r²SCAN gives CrAlGe [Fdd2] a mean atomic volume of 14.7 A^3/atom.
r²SCAN predicts that the Pd2BaSi(110) surface [Cmcm] has a surface energy γ of 0.85 J/m^2.
G0W0@r2SCAN, before the exciton gives KCl3 [Pnma] a calculated G₀W₀ quasiparticle gap (excitonic effects neglected) of 5.45 eV.
r²SCAN gives the Al2PtIr4Zr(112) surface [P4/mmm] a work function φ of 5.02 eV.
HSE06+D3 gives PbCl2 [P-3m1] a calculated bandgap energy of 3.56 eV. In experiments on PbCl2 (Pnma), the band gap is 4.86 eV (probably a direct gap, at an unstated temperature, from optical spectra, on microcrystals embedded in NaCl).
r²SCAN predicts that Sr2AuO2I [R-3m] has a shear modulus of 18 GPa and an E-modulus of 49 GPa.
r2SCAN+rVV10 predicts that the SnHf2Sb3(001) surface [P-4m2] has a surface energy γ of 1.08 J/m^2.
a hybrid's calculation of manganese's light (HSE06 ΔSCF on r2SCAN+U's structure, scaled to measurement) gives La2MgGa2O7 [P-421m] (ion: Mn2+) a Mn²⁺ emission energy of 2.17 eV.